First-principles data

compound & space group & method & result & experimental value \\
\hline
trigonal BaSi2 & P-3m1 & DFT-r2SCAN & second-order elastic constant C$_{33}$ 84.94 GPa; second-order elastic constant C$_{44}$ 51.48 GPa; Poisson's ratio (Voigt–Reuss–Hill average) 0.193; polycrystalline longitudinal sound velocity 5.145 km s⁻¹; isotropic aggregate V$_{S}$ 3.173 km s⁻¹; Debye temperature derived from elastic moduli 354.1 K & BaSi2 (Pnma): longitudinal speed of sound = 4.1 km/s (measured sound velocity), Debye temperature = 260 K \\
TaW$_{3}$Se$_{7}$Te & P3m1, #156 & rVV10 & second-order elastic constant C$_{33}$ 57.81 GPa; second-order elastic constant C$_{44}$ 13.27 GPa; Poisson's ratio (Voigt–Reuss–Hill average) 0.244 & - \\
K3MoO3F3 & R3 & DFT-PBEsol & second-order elastic constant C$_{33}$ 37.81 GPa; second-order elastic constant C$_{44}$ 18.41 GPa; Poisson's ratio (Voigt–Reuss–Hill average) 0.302; polycrystalline longitudinal sound velocity 4.200 km s⁻¹; isotropic aggregate V$_{S}$ 2.237 km s⁻¹; Debye temperature derived from elastic moduli 289.4 K & - \\
intermetallic TiCoAl$_{5}$ & P4/mmm, #123 & DFT-PBEsol & second-order elastic constant C$_{33}$ 239.4 GPa; second-order elastic constant C$_{44}$ 74.95 GPa; Poisson's ratio (Voigt–Reuss–Hill average) 0.229; polycrystalline longitudinal sound velocity 7.701 km s⁻¹; isotropic aggregate V$_{S}$ 4.566 km s⁻¹; Debye temperature derived from elastic moduli 610.6 K & - \\
Cs$_{3}$AuC$_{4}$N$_{4}$ & R3c, #161 & DFT-HSE06 & second-order elastic constant C$_{33}$ 21.71 GPa; second-order elastic constant C$_{44}$ 4.07 GPa; Poisson's ratio (Voigt–Reuss–Hill average) 0.356; polycrystalline longitudinal sound velocity 2.059 km s⁻¹; isotropic aggregate V$_{S}$ 0.973 km s⁻¹; Debye temperature derived from elastic moduli 109.2 K & - \\
NbZrGe2As2 & P4mm & DFT-r2SCAN & second-order elastic constant C$_{33}$ 286.2 GPa; second-order elastic constant C$_{44}$ 58.01 GPa; Poisson's ratio (Voigt–Reuss–Hill average) 0.241; polycrystalline longitudinal sound velocity 5.717 km s⁻¹; isotropic aggregate V$_{S}$ 3.340 km s⁻¹; Debye temperature derived from elastic moduli 421.3 K & - \\
Pb$_{4}$SiGe$_{3}$ & P3m1, #156 & DFT-HSE06 & second-order elastic constant C$_{33}$ 98.13 GPa; second-order elastic constant C$_{44}$ 22.02 GPa; Poisson's ratio (Voigt–Reuss–Hill average) 0.248; polycrystalline longitudinal sound velocity 3.342 km s⁻¹; isotropic aggregate V$_{S}$ 1.933 km s⁻¹; Debye temperature derived from elastic moduli 203.1 K & - \\
aluminum monophosphide & P4$_{2}$/mnm, #136 & DFT-r2SCAN & second-order elastic constant C$_{33}$ 174.3 GPa; second-order elastic constant C$_{44}$ 39.87 GPa; Poisson's ratio (Voigt–Reuss–Hill average) 0.313; empirically estimated Vickers hardness 5.396 GPa; polycrystalline longitudinal sound velocity 7.643 km s⁻¹; isotropic aggregate V$_{S}$ 3.988 km s⁻¹ & AlP (zincblende, F-43m): Vickers hardness = 9.4 GPa \\
ZnHfN2 & R-3m & DFT (LDA) & second-order elastic constant C$_{33}$ 366.1 GPa; second-order elastic constant C$_{44}$ 39.68 GPa; Poisson's ratio (Voigt–Reuss–Hill average) 0.343 & - \\
intermetallic Rh$_{3}$Ga$_{2}$Al & P4/mmm, #123 & DFT-HSE06 & second-order elastic constant C$_{33}$ 331.4 GPa; second-order elastic constant C$_{44}$ 93.53 GPa; Poisson's ratio (Voigt–Reuss–Hill average) 0.313; polycrystalline longitudinal sound velocity 5.857 km s⁻¹; isotropic aggregate V$_{S}$ 3.054 km s⁻¹; Debye temperature derived from elastic moduli 428.9 K & - \\
tetragonal Ag$_2$BeSnTe$_4$ & I-4 & DFT-PBEsol & second-order elastic constant C$_{33}$ 62.03 GPa; second-order elastic constant C$_{44}$ 24.31 GPa; maximum phonon frequency at Γ (simulation cell) 438.3 cm^-1; Poisson's ratio (Voigt–Reuss–Hill average) 0.335; polycrystalline longitudinal sound velocity 3.484 km s⁻¹; isotropic aggregate V$_{S}$ 1.735 km s⁻¹ & - \\
zirconium titanium germanide (ZrTi$_{3}$Ge$_{2}$) & I4mm, #107 & DFT-PBEsol & second-order elastic constant C$_{33}$ 282.9 GPa; second-order elastic constant C$_{44}$ 78.53 GPa; directionally averaged bare plasma frequency 3.809 eV; ħω_p,ab 3.971 eV; Drude ħω_p (c-axis component) 3.461 eV; directionally averaged resistivity–mean free path product 11.03 10⁻¹⁶ Ω m² & - \\
calcium nickel silver silicide (CaNiAgSi$_{2}$) & I$\bar{4}$m2, #119 & HSE12s & second-order elastic constant C$_{33}$ 162.5 GPa; second-order elastic constant C$_{44}$ 46.53 GPa; Poisson's ratio (Voigt–Reuss–Hill average) 0.311; polycrystalline longitudinal sound velocity 5.492 km s⁻¹; isotropic aggregate V$_{S}$ 2.877 km s⁻¹; Debye temperature derived from elastic moduli 371.5 K & - \\
intermetallic SrAg$_{3}$Ga & I4mm, #107 & DFT-PBEsol & second-order elastic constant C$_{33}$ 74.44 GPa; second-order elastic constant C$_{44}$ 13.07 GPa; Poisson's ratio (Voigt–Reuss–Hill average) 0.427; polycrystalline longitudinal sound velocity 3.300 km s⁻¹; isotropic aggregate V$_{S}$ 1.176 km s⁻¹; Debye temperature derived from elastic moduli 142.1 K & - \\
tantalum titanium molybdenum sulfide (TaTiMoS$_{6}$) & P3m1, #156 & rVV10 & second-order elastic constant C$_{33}$ 52.58 GPa; second-order elastic constant C$_{44}$ 10.10 GPa; Poisson's ratio (Voigt–Reuss–Hill average) 0.274 & - \\
InGa5As6 & R3 & DFT-PBEsol & second-order elastic constant C$_{33}$ 143.5 GPa; second-order elastic constant C$_{44}$ 31.34 GPa; Poisson's ratio (Voigt–Reuss–Hill average) 0.255; empirically estimated Vickers hardness 5.844 GPa; polycrystalline longitudinal sound velocity 4.680 km s⁻¹; isotropic aggregate V$_{S}$ 2.683 km s⁻¹ & - \\
barium aluminum selenide (Ba$_{2}$Al$_{2}$Se$_{5}$) & P$\bar{3}$m1, #164 & vdW-DF3-opt1 & second-order elastic constant C$_{33}$ 86.48 GPa; second-order elastic constant C$_{44}$ 26.41 GPa; Poisson's ratio (Voigt–Reuss–Hill average) 0.391 & - \\
AuInS2 & R-3m & DFT (LDA) & second-order elastic constant C$_{33}$ 270.1 GPa; second-order elastic constant C$_{44}$ 5.09 GPa; Poisson's ratio (Voigt–Reuss–Hill average) 0.404 & - \\
Ga3Al4P6Sb & R3m & DFT-PBEsol & second-order elastic constant C$_{33}$ 156.7 GPa; second-order elastic constant C$_{44}$ 36.97 GPa; Poisson's ratio (Voigt–Reuss–Hill average) 0.277; empirically estimated Vickers hardness 6.251 GPa; polycrystalline longitudinal sound velocity 6.219 km s⁻¹; isotropic aggregate V$_{S}$ 3.456 km s⁻¹ & - \\
intermetallic TiPtAg & P4/nmm, #129 & DFT-PBEsol & second-order elastic constant C$_{33}$ 263.6 GPa; second-order elastic constant C$_{44}$ 72.79 GPa; Poisson's ratio (Voigt–Reuss–Hill average) 0.366 & - \\
lithium tantalum nitride (LiTaN$_{2}$) & I$\bar{4}$2d, #122 & DFT-PBEsol & second-order elastic constant C$_{33}$ 151.6 GPa; second-order elastic constant C$_{44}$ 59.48 GPa; Poisson's ratio (Voigt–Reuss–Hill average) 0.267; polycrystalline longitudinal sound velocity 4.445 km s⁻¹; isotropic aggregate V$_{S}$ 2.505 km s⁻¹; Debye temperature derived from elastic moduli 353.6 K & - \\
GaAl$_{3}$Sb$_{3}$As & R3m, #160 & DFT-PBEsol & second-order elastic constant C$_{33}$ 111.1 GPa; second-order elastic constant C$_{44}$ 27.81 GPa; Poisson's ratio (Voigt–Reuss–Hill average) 0.266; empirically estimated Vickers hardness 4.717 GPa; polycrystalline longitudinal sound velocity 4.680 km s⁻¹; isotropic aggregate V$_{S}$ 2.641 km s⁻¹ & - \\
intermetallic Ti$_{4}$NiCu$_{3}$ & P4mm, #99 & DFT-HSE06 & second-order elastic constant C$_{33}$ 200.1 GPa; second-order elastic constant C$_{44}$ 95.55 GPa; Poisson's ratio (Voigt–Reuss–Hill average) 0.297; polycrystalline longitudinal sound velocity 6.023 km s⁻¹; isotropic aggregate V$_{S}$ 3.235 km s⁻¹; Debye temperature derived from elastic moduli 446.1 K & - \\
intermetallic HfPd$_{2}$Mg & P6$_{3}$/mmc, #194 & DFT-PBEsol & second-order elastic constant C$_{33}$ 230.2 GPa; second-order elastic constant C$_{44}$ 32.16 GPa; Poisson's ratio (Voigt–Reuss–Hill average) 0.361; polycrystalline longitudinal sound velocity 4.404 km s⁻¹; isotropic aggregate V$_{S}$ 2.054 km s⁻¹; Debye temperature derived from elastic moduli 266.2 K & - \\
ZrHf2Ru3 & P4/mmm & DFT-PBEsol & second-order elastic constant C$_{33}$ 381.7 GPa; second-order elastic constant C$_{44}$ 78.67 GPa; directionally averaged bare plasma frequency 4.518 eV; ħω_p,ab 4.601 eV; Drude ħω_p (c-axis component) 4.349 eV; directionally averaged resistivity–mean free path product 19.11 10⁻¹⁶ Ω m² & - \\
Zr$_{4}$InC$_{2}$S & P$\bar{6}$m2, #187 & DFT-PBEsol & second-order elastic constant C$_{33}$ 266.1 GPa; second-order elastic constant C$_{44}$ 104.8 GPa; Poisson's ratio (Voigt–Reuss–Hill average) 0.217; polycrystalline longitudinal sound velocity 6.492 km s⁻¹; isotropic aggregate V$_{S}$ 3.901 km s⁻¹; Debye temperature derived from elastic moduli 504.9 K & - \\
TiAs2O6Cl2 & P-3 & r2SCAN+D3(BJ) & second-order elastic constant C$_{33}$ 13.98 GPa; second-order elastic constant C$_{44}$ 6.21 GPa; Poisson's ratio (Voigt–Reuss–Hill average) 0.125 & - \\
sodium lithium gallium iodide (Na$_{2}$LiGaI$_{4}$) & I4/mmm, #139 & DFT-PBEsol & second-order elastic constant C$_{33}$ 43.64 GPa; second-order elastic constant C$_{44}$ 7.04 GPa; maximum phonon frequency at Γ (simulation cell) 199.8 cm^-1; Poisson's ratio (Voigt–Reuss–Hill average) 0.275; polycrystalline longitudinal sound velocity 2.800 km s⁻¹; isotropic aggregate V$_{S}$ 1.560 km s⁻¹ & - \\
strontium nickel germanide (SrNiGe$_{3}$) & I4mm, #107 & DFT-PBEsol & second-order elastic constant C$_{33}$ 142.6 GPa; second-order elastic constant C$_{44}$ 51.22 GPa; Poisson's ratio (Voigt–Reuss–Hill average) 0.274; polycrystalline longitudinal sound velocity 4.728 km s⁻¹; isotropic aggregate V$_{S}$ 2.637 km s⁻¹; Debye temperature derived from elastic moduli 330.1 K & - \\
Mg3CdO4 & R-3m & DFT-PBEsol & second-order elastic constant C$_{33}$ 311.4 GPa; second-order elastic constant C$_{44}$ 78.00 GPa; Poisson's ratio (Voigt–Reuss–Hill average) 0.253; polycrystalline longitudinal sound velocity 7.357 km s⁻¹; isotropic aggregate V$_{S}$ 4.229 km s⁻¹; Debye temperature derived from elastic moduli 643.2 K & - \\
vanadium zinc selenide (VZnSe$_{2}$) & P$\bar{4}$m2, #115 & rVV10 & second-order elastic constant C$_{33}$ 28.10 GPa; second-order elastic constant C$_{44}$ 13.59 GPa; maximum phonon frequency at Γ (simulation cell) 235.1 cm^-1; maximum spin magnetic moment on a single atom 2.402 μ_B; Poisson's ratio (Voigt–Reuss–Hill average) 0.256 & - \\
nickel indium phosphide (Ni$_{5}$InP) & P4/mmm, #123 & DFT-PBEsol & second-order elastic constant C$_{33}$ 301.5 GPa; second-order elastic constant C$_{44}$ 80.96 GPa; Poisson's ratio (Voigt–Reuss–Hill average) 0.315; polycrystalline longitudinal sound velocity 5.911 km s⁻¹; isotropic aggregate V$_{S}$ 3.070 km s⁻¹; Debye temperature derived from elastic moduli 446.7 K & - \\